{"compound": "Si", "space_group": "I41/amd", "system": "neutral O in an interstitial position (O_i), biaxial ε∥ = +1% on (001), 32 atoms/cell", "expt.": "undoped Si (diamond structure, Fd-3m): band gap 1.12 eV", "method": "HSE", "calculated largest Eg near the Fermi energy [eV]": 1.114, "calculated gap between the highest occupied and lowest unoccupied levels [eV]": 1.114}
{"compound": "herzenbergite (SnS)", "system": "In dopant on a Sn site (In_Sn), doped with 6.25% indium", "expt.": "undoped SnS (Pnma): band gap 1.1 eV", "method": "HSEsol", "calculated largest Eg near the Fermi energy [eV]": 0.424, "calculated gap between the highest occupied and lowest unoccupied levels [eV]": 0.000}
{"compound": "monoclinic NaOH", "space_group": "P21/m", "system": "neutral O vacancy, 24-atom cell", "method": "PBE0", "calculated largest Eg near the Fermi energy [eV]": 5.639, "calculated gap between the highest occupied and lowest unoccupied levels [eV]": 5.639}
{"compound": "HgP4", "space_group": "P21/c", "method": "r²SCAN", "calculated largest Eg near the Fermi energy [eV]": 0.851, "calculated gap between the highest occupied and lowest unoccupied levels [eV]": 0.851}
{"compound": "Cd3SeS2", "space_group": "Imm2", "method": "r²SCAN", "calculated largest Eg near the Fermi energy [eV]": 1.304, "calculated gap between the highest occupied and lowest unoccupied levels [eV]": 1.304}
{"compound": "SnSSe", "space_group": "P21/m", "expt.": "SnSSe (alloy, P-3m1): band gap 1.59 eV (nanostructure, diffuse reflectance)", "method": "PBE+D3", "calculated largest Eg near the Fermi energy [eV]": 0.793, "calculated gap between the highest occupied and lowest unoccupied levels [eV]": 0.793}
{"compound": "ordered WSe1.25Te0.75", "space_group": "Cm", "system": "P dopant on a Se site (P_Se) (site 4 of 5), sublattice concentration 1/10", "method": "PBE+D3(BJ)", "calculated largest Eg near the Fermi energy [eV]": 0.312, "calculated gap between the highest occupied and lowest unoccupied levels [eV]": 0.000}
{"compound": "Cd2CaP2", "space_group": "P-3m1", "system": "Sn dopant on a P site (Sn_P), sublattice concentration 1/12", "expt.": "undoped Cd2CaP2 (P-3m1): band gap 1.58 eV (powder, photoluminescence)", "method": "DFT-LDA", "calculated largest Eg near the Fermi energy [eV]": 0.450, "calculated gap between the highest occupied and lowest unoccupied levels [eV]": 0.000}
{"compound": "cubic GaN", "expt.": "band gap 3.23 eV (zincblende, 298 K)", "method": "PBE+D3", "calculated largest Eg near the Fermi energy [eV]": 1.934, "calculated gap between the highest occupied and lowest unoccupied levels [eV]": 1.934}
{"compound": "Li6GeMoO8", "space_group": "P2", "method": "LAK", "calculated largest Eg near the Fermi energy [eV]": 2.716, "calculated gap between the highest occupied and lowest unoccupied levels [eV]": 2.716}
{"compound": "ordered ZnS0.5Se0.5", "space_group": "P-4m2", "system": "neutral antisite Zn on the Se sublattice (Zn_Se), periodic cell with 32 atoms", "method": "HSE06@PBE", "calculated largest Eg near the Fermi energy [eV]": 1.927, "calculated gap between the highest occupied and lowest unoccupied levels [eV]": 1.927}
{"compound": "InGaAlP3", "space_group": "Cm", "system": "neutral P vacancy (next to 1 Al, 1 Ga and 2 In), under +1.6% of biaxial strain in the (100) plane (on the ordered crystal's own axes), 36-atom cell", "method": "DFT-LDA", "remark": "doubtful", "calculated largest Eg near the Fermi energy [eV]": 0.683}